We ran HISS on C₄H₁₆Cl₄FeN₂ (#14) and found that its calculated energy gap is 5.18 eV. When AmNTe (#129) is calculated with LDA (VWN), the net magnetic moment μ is 1.56 μ_B/atom. When YPdMn (#51) is calculated with WC (remark: not the ground state; doubtful), the DOS near EF (about ±0.2 eV) is 0.781 states/eV per atom. When GaNbCN (#187) (lattice parameters set to ScNbCN values) is calculated with DFT (PBEsol), the DOS near EF (about ±0.2 eV) is 0.558 states/eV per atom. When unstrained BaZrO3 (perovskite, Pm-3m) is measured, the band gap is 5.0 eV (powder, optical spectroscopy). When barium zirconium oxide (BaZrO₃) (#140) (under +6.75% shear between [100] and [001]) is calculated with GW (G0W0@r2SCAN), the calculated energy gap is 4.67 eV. We ran DFT (PBEsol) on Sc₂Se (#186) and found that its formation energy is -1.04 eV/atom. We ran DFT (r2SCAN) on AgAlSiO4 (I-4) and found that its conduction-band effective mass is 0.46 m_e. We ran DFT (r2SCAN) on Mg2ScWO6 (R3) and found that its formation energy is -2.89 eV/atom. When Sc₂InSe (#166) (-3% uniaxial deformation along [11-20]) is calculated with DFT (r2SCAN), the DOS near EF (about ±0.2 eV) is 0.515 states/eV per atom, the average band velocity magnitude at EF is 4.166 10⁵ m/s, the elastic strain energy is 4.906 meV per atom and the σ_uniaxial (tensile > 0) is -2.394 GPa. We ran DFT (PBEsol) on copper aluminium ditelluride (CuAlTe₂) (#122) (-2.25% strain along [001], no Poisson relaxation) and found that its directionally averaged hole effective mass (harmonic mean) is 0.243 m_e, its elastic strain energy is 3.562 meV per atom and its σ_uniaxial (tensile > 0) is -1.846 GPa. We ran DFT (LDA) on Mg₃Y₃Au₂Cu (#189) (+2.4% isotropic strain within the (11-20) plane) and found that its DOS near EF (about ±0.2 eV) is 0.815 states/eV per atom. We ran DFT (LDA) on Hf₅C₄O (#71) and found that its cell volume per atom is 11.9 Å^3/atom. We ran BEEF-vdW on ordered Cd₀.₄Mg₀.₆S₀.₆Se₀.₄ (#44) (-0.8% isotropic strain within the (010) plane) and found that its conduction-band effective mass is 0.20 m_e. When KAuS₂O₈ (#2) is calculated with PBE0, the energy at which optical absorption first reaches 10 per micrometre is 4.706 eV, the reflectance at 589 nm is 8.909 %, the index of refraction at 589 nm is 1.851, the k at 589 nm is 0.000, the index of refraction at 193 nm is 1.907 and the k at 193 nm is 0.290. We ran DFT (r2SCAN) on SrB2PtO6 (R-3) (-2.4% biaxial strain in the (0001) plane) and found that its conduction-band effective mass is 2.28 m_e. We ran B3PW91 on LiSb₃O₈ (#12) and found that its calculated energy gap is 2.24 eV. When VCu (#123) is calculated with DFT (PBEsol), the cell volume per atom is 12.1 Å^3/atom. We ran mBEEF on ilmenite-type LiNbO3 (R-3) (remark: doubtful) and found that its conduction-band effective mass is 2.21 m_e. We ran PBEsol+D3(BJ) on CsZnP (P-6m2) (-2.4% uniaxial strain along [1-100], other dimensions held) and found that its directionally averaged hole effective mass (harmonic mean) is 0.265 m_e, its elastic strain energy is 5.376 meV per atom and its σ_uniaxial (tensile > 0) is -2.769 GPa. When Ni₃Ag₃Sn₂ (#99) (-2.4% isotropic strain within the (001) plane) is calculated with DFT (PBEsol), the DOS near EF (about ±0.2 eV) is 0.605 states/eV per atom and the avg. in-plane stress (+ = tension) is -1.973 GPa. When Sr2SH2 (P-3m1) (+6.75% shear strain between [1-100] and [0001]) is calculated with DFT (PBEsol), the median optical transition energy is 6.325 eV, the elastic strain energy is 9.415 meV per atom and the stress in shear is 2.186 GPa. Experiment gives PtSe2 (P-3m1) a volume of 20.18 Å³/atom (diffraction). We ran DFT (LDA) on platinum(IV) selenide (PtSe₂) (#166) and found that its cell volume per atom is 21.4 Å^3/atom. We ran LAK on GeIrSi (#62) and found that its calculated energy gap is 0.00 eV. When Zr₆GaSi (#187) is calculated with DFT (r2SCAN), the reflectance at 589 nm is 56.08 %, the index of refraction at 589 nm is 3.399, the k at 589 nm is 3.406, the index of refraction at 193 nm is 1.669 and the k at 193 nm is 2.577.